Task: estimate the PBEsol+U result for β-CrPO4 in Cmcm.
Answer: εs 8

Q: What does HSE06 give for α-Hg2MoO4 in C2/c?
A: The mean atomic volume is 17 Å³ per atom.

Task: estimate the HSE06 result for SnHfO4 in No. 13 (temperature: 300, grain: 20).
Answer: lattice part of the thermal conductivity parallel to c at 300 K (Boltzmann transport theory, HSE06 hybrid DFT) 18.56 W/m-K

Q: What does r²SCAN give for the (010) facet of SnPdTm in No. 62?
A: The E_surf is 1.2 J/m2.

Task: estimate the r2SCAN+rVV10 result for CdCsP in No. 142.
Answer: mean atomic volume 34 Å³ per atom

As measured, Y2Ti2O7 (Fd-3m) has a formation enthalpy of -3874 kJ/mol (298 K).
Task: estimate the r²SCAN result for pyrochlore yttrium dititanate.
Answer: ΔEf -3.6 eV/atom

Experiment gives V5Ge3 (P63/mcm) a volume of 14.23 Å³/atom (diffraction).
Q: What does PBEsol give for V5Ge3 in No. 140?
A: The mean atomic volume is 13 Å³ per atom.

Task: estimate the r²SCAN result for BiBaRb in No. 189.
Answer: G-modulus 10 GPa and modulus of elasticity in tension 25 GPa

Task: estimate the Boltzmann equation in r2SCAN result for germanium arsenide in No. 55 (temperature: 300).
Answer: average lattice thermal conductivity at 300 K from the Boltzmann transport equation with r2SCAN 15.95 W/m-K, lattice thermal conductivity along the least conductive direction at 300 K (r2SCAN) 4.98 W/m-K, ratio of the largest to the smallest principal lattice thermal conductivity at 300 K calculated with r2SCAN 7.1, r2SCAN average phonon linewidth-to-frequency ratio at 300 K 0.4 % and Wigner coherence term as a fraction of the total lattice thermal conductivity at 300 K (r2SCAN, Boltzmann transport) 0.36 %

Task: estimate the HSE06 result for Ga4Cu3LaO12 in No. 204 (temperature: 300).
Answer: fractional four-phonon scattering rate Γ4/Γ_tot of heat-carrying phonons at 300 K from the HSE06 Boltzmann transport equation (BTE) 2.8 %

Task: estimate the HSE06 result for Cu3LiGe2O6 in No. 167.
Answer: computed band gap 2.5 eV

Q: What does r2SCAN+rVV10 give for Tl4TiO3S in P21/m?
A: The mean atomic volume is 23 Å³ per atom.